DFT (r2SCAN) run on tetragonal PbHgNa2Li4 (space group P4/mmm, #123) (remark: doubtful: the cell and its end members may not have kept one structure) finished: mixing enthalpy with respect to Fm-3m Li2NaPb and Fm-3m Li2NaHg = -4.518 meV/atom
DFT (PBEsol) run on Nb2AlC MAX phase (space group P63/mmc), B substituting for C, 1 in 8 finished: substitutional energy = 0.43 eV
PBE+D3 run on monoclinic GaInS3 (space group Cm, #8) finished: calculated smallest direct gap = 0.944 eV; vs expt.: GaInS3 (P61): band gap 2.73 eV (imaging spectroscopic ellipsometry)
DFT (PBE) run on hexagonal ZrHf (space group P-6m2, #187), neutral Hf-on-Zr antisite defect, 36-atom cell, Hf-rich finished: formation energy E_f = 0.00 eV
DFT (LDA) run on monoclinic Zn2CuMgO4 (space group Pm, #6) finished: formation energy from the elements = -1.73 eV per atom
DFT (PBEsol) run on orthorhombic Ga3PAs2(100) slab (space group Imm2, #44), 5.9 Å film finished: calculated smallest direct gap = 0.738 eV
DFT (LDA) run on NbS2 (space group P-3m1), sheet, 4 layers finished: mean density of states in a window of roughly ±0.2 eV centred on EF = 0.552 states/eV per atom
rev-vdW-DF2 run on rock-salt PbSe (space group Fm-3m, #225), neutral Pb vacancy, 32-atom cell, Se-rich (remark: doubtful) finished: formation energy E_f = 1.42 eV
MACE-MPA-0 (machine-learned potential) run on α-Ti3C2Si, N replacing C, 1 in 16 finished: substitutional energy = -1.77 eV
PET-MAD-S 1.6 (machine-learned potential) run on monoclinic CuAgF4(001) slab (space group P2_1/c, #14), 10.6 Å film finished: surface energy γ = 0.23 J/m2
DFT (PBE) run on orthorhombic IrSbS(100) slab (space group Pmn2_1, #31), 3.8 Å film finished: surface energy γ = 0.79 J/m2
DFT (LDA) run on rock-salt InP(001) slab, 5.5 Å film finished: vacuum work function = 5.28 eV; vs expt.: InP (zincblende, F-43m): work function 4.65 eV
PBEsol+D3(BJ) run on In4PSb3 (space group Cm) (remark: doubtful: it includes the strain energy of another functional's geometry) finished: formation energy from the elements = -0.01 eV per atom
DFT (PBEsol) run on trigonal AlCo2 (space group P-3m1, #164) finished: total magnetic moment per atom = 0.67 μ_B/atom
PET-MAD-S 1.6 (machine-learned potential) run on tetragonal Rh2BaAsP (space group I4mm, #107) finished: C44 = 27.14 GPa, Poisson's ratio (Hill) = 0.276, isotropic aggregate VP = 4.215 km s⁻¹, polycrystalline transverse sound velocity = 2.344 km s⁻¹, θD^el = 283.0 K
DFT (PBEsol) run on monoclinic SiGe (space group Pm, #6) finished: length of lattice vector a = 6.797 Å, length of lattice vector b = 3.934 Å, c-axis length = 6.799 Å